[PBE0@PBE] Mg2SnGeO6 [R3, no. 146], pressurized to 8 GPa: calculated band gap Eg = 6.02 eV
[DFT (LDA)] ordered W0.5Mo0.5N [P-3m1, no. 164], biaxially strained by -1% in the (0001) plane: calculated band gap Eg = 0.00 eV
[DFT-PBEsol] Ga3TeS2, 2D slab, uniaxially strained in-plane by +3%, normal to a shortest lattice vector: calculated band gap Eg = 1.36 eV
[PBE+D3(BJ)] Sn3GeS2Se6 [P-3m1, no. 164], +1.6% equibiaxial strain in (0001), other strain components zero (remark: doubtful: the gap is so narrow that the bands may be crossed or inverted): calculated band gap Eg = 0.06 eV
[DFT-PBEsol] YAl2InN4 [P2/m, no. 10], in the YSc2InN4 lattice: calculated band gap Eg = 0.56 eV
[HSE06@PBE] Cs2Pb2Cl3Br3 [P-4m2, no. 115]: calculated band gap Eg = 2.19 eV; vs experiment: CsPbBr1.5Cl1.5 (alloy, Pnma): band gap = 2.72 eV
[PW91] BaPbO3 [Pm-3m, no. 221], in the BaMoO3 lattice: calculated band gap Eg = 0.00 eV
[DFT-PBE] In3Ga3As5Sb [Cm, no. 8], uniaxially strained by +2.25% along [010], zero transverse strain: calculated band gap Eg = 0.00 eV
[GW (G0W0@PBE)] SrTiO3 [Amm2], at 3 GPa: calculated band gap Eg = 3.35 eV; vs experiment: SrTiO3 (cubic perovskite) at ambient pressure: band gap = 3.25 eV (indirect)
[DFT-PBE] ZrSi4C5 [Imm2, no. 44]: calculated band gap Eg = 0.75 eV
[r2SCAN0] ordered K0.5Na0.5I [R-3m, no. 166], biaxially strained by +1.5% in the (0001) plane: calculated band gap Eg = 5.82 eV
[HSE06@PBE] 2H-WSe2, uniaxial [1-100] strain of +2%: calculated band gap Eg = 1.24 eV; vs experiment: unstrained WSe2 (P63/mmc): band gap = 1.35 eV (295 K, optical absorption and photoresponse)
[HSE06@PBE] KLuS2 [R-3m, no. 166], pressurized to 2 GPa: calculated band gap Eg = 3.32 eV; vs experiment: KLuS2 (R-3m): optical gap = 4.03 eV (at room temperature, by photoluminescence excitation, on Eu-doped single-crystalline platelets)
[HSE06+D3(BJ)] MgCdZn2S4 [P3m1, no. 156], biaxially strained by +0.75% in the (0001) plane: calculated band gap Eg = 2.80 eV
[PBE0@PBE] CSn3O8 [R3m, no. 160]: calculated band gap Eg = 2.91 eV
[rev-vdW-DF2] InB7N8 [Amm2, no. 38], pressurized to 1 GPa: calculated band gap Eg = 0.94 eV